Crystal  Symmetry  Case  Theory  Remark  Result  measured
V9FeO15F5  Amm2  -  PBE+U  -  unit cell dimension a 15.36 Å; b lattice parameter 6.349 Å; lattice constant c 6.794 Å  -
Hf2SnBaO6  P4/mmm, tetragonal  -  SCAN  doubtful  hole effective mass mh* harmonically averaged over directions 1.559 m_0  -
LiBeAs  P4/nmm  -2% uniaxial strain along [100]  DFT-LDA  -  hole effective mass mh* harmonically averaged over directions 0.286 m_0; strain energy per atom 3.044 meV per atom; uniaxial normal stress (compression negative) -3.482 GPa  -
PdFeMg  Imma, orthorhombic  -  GGA-PBE  -  magnetic moment per atom 0.92 μB per atom  -
Al2CuO4  Fd-3m, cubic  -  MACE-MPA-0 (machine-learned potential)  -  vL (polycrystal) 7.886 km s⁻¹; polycrystalline shear wave velocity 3.965 km s⁻¹; elastic Debye temperature θD 619.9 K  -
Si3Sb4  P63/m, hexagonal  -  PET-OMat-S (machine-learned potential)  -  Voigt–Reuss–Hill shear modulus 9.38 GPa; Young's modulus (Voigt–Reuss–Hill average) 25.81 GPa; elastic stiffness coefficient c11 45.06 GPa; elastic stiffness coefficient c12 25.96 GPa; elastic stiffness coefficient c13 29.66 GPa; elastic stiffness coefficient c33 51.67 GPa  -
alpha-MoB2  -  -  BLYP  -  volume per atom 9.2 A^3/atom  volume 8.36 Å³/atom (diffraction)
ZrNBr  Pmmn  +0.8% biaxial strain in the (001) plane  PBE+D3(BJ)  -  volume per atom 21.6 A^3/atom  unstrained ZrNBr (Pmmn): volume 21.37 Å³/atom (diffraction)